DFT results

BaCa2P2 (space group P-3m1)
functional: hybrid DFT (HSE06)
calculated least direct gap: 2.25 eV
calculated band gap with spin-orbit coupling: 2.16 eV

MnP-type MoAs (space group Pnma)
functional: DFT (r2SCAN)
shear modulus: 87 GPa
Young's modulus: 224 GPa

Ti8AlC4 (space group I4/m)
functional: DFT (r2SCAN)
net magnetic moment: 0.00 μB per atom

CaHgZn2S4 (space group I-42m)
functional: hybrid DFT (HSE06)
calculated least direct gap: 2.64 eV
calculated band gap with spin-orbit coupling: 2.62 eV

ZrOTe (space group P4/nmm)
functional: r2SCAN+rVV10
volume: 19.9 Å³ per atom

ZnGaPS (space group R3m), start: r²SCAN
functional: G0W0@r2SCAN
least direct gap by G0W0 from r2SCAN: 3.04 eV
excess of the least direct gap over the band gap by G0W0 from r2SCAN: 0.02 eV

double perovskite LiSm2OsO6
functional: hybrid DFT (HSE06)
mean altermagnetic splitting in HSE06: 0.0185 eV

trirutile Cr2WO6
functional: r2SCAN+U
shear modulus: 115 GPa
Young's modulus: 296 GPa

PtThS2 (space group P3m1)
functional: rev-vdW-DF2
formation energy: -1.32 eV per atom

Ba3Ir4Ga4 (space group I-43m)
functional: DFT (r2SCAN)
volume: 22.4 Å³ per atom

SrCaNb2O7 (space group Cmcm)
functional: DFT (r2SCAN)
formation energy: -3.16 eV per atom

CaNi4As2 (space group P4_2/mnm)
functional: DFT (r2SCAN)
density: 7.22 g/cm³
energy above competing phases: 16 meV/atom
cohesive energy: 4.31 eV/atom
states at Fermi level: 0.70 per eV per atom

MgHgCd2S4 (space group I-42m), (110) facet
functional: r2SCAN+rVV10
surface energy: 0.58 J/m²

Hf3Ge2 (space group P4/mbm)
functional: DFT (r2SCAN)
formation energy: -0.76 eV per atom

Ca4N2BrF (space group R-3m)
functional: DFT (r2SCAN)
density: 3.36 g/cm³
energy above competing phases: 12 meV/atom
cohesive energy: 4.46 eV/atom

Mg3PtAg2 (space group P-3m1), compare: mixture
functional: DFT (PBEsol)
volume in PBEsol: 16.81 Å³ per atom
formation energy in PBEsol: -0.446 eV per atom

ScMoSi (space group P-62m)
functional: DFT (r2SCAN)
shear modulus: 78 GPa
Young's modulus: 198 GPa

Na2ZnGeO4 (space group Pc)
functional: the RPA on the volume (on PBEsol's orbitals)
volume by the RPA: 13.33 Å³ per atom
observed: volume = 13.26 Å³/atom (diffraction)

Ag2HgGeSe3S (space group Pmn2_1)
functional: r2SCAN+rVV10
net magnetic moment: 0.00 μB per atom

Er3ZrN4 (space group Cmmm)
functional: DFT (r2SCAN)
remark: 4f moments left out
net magnetic moment: 0.00 μB per atom

MoO(PO4) (space group Cc)
functional: r2SCAN+U
largest atomic moment: 0.43 μB
magnetisation: 0.00 T
lead of parallel spins over the best other order: -6 meV per magnetic atom

θ-Al2O3 (space group C2/m)
functional: GW (G0W0@r2SCAN)
calculated band gap: 8.07 eV
observed: band gap = 7.4 eV (θ)

CoAl2 (space group Fd-3m)
functional: DFT (r2SCAN)
net magnetic moment: 0.00 μB per atom

Rb2CaF4 (space group I4/mmm)
functional: hybrid DFT (HSE06)
calculated least direct gap: 8.17 eV
calculated band gap with spin-orbit coupling: 8.16 eV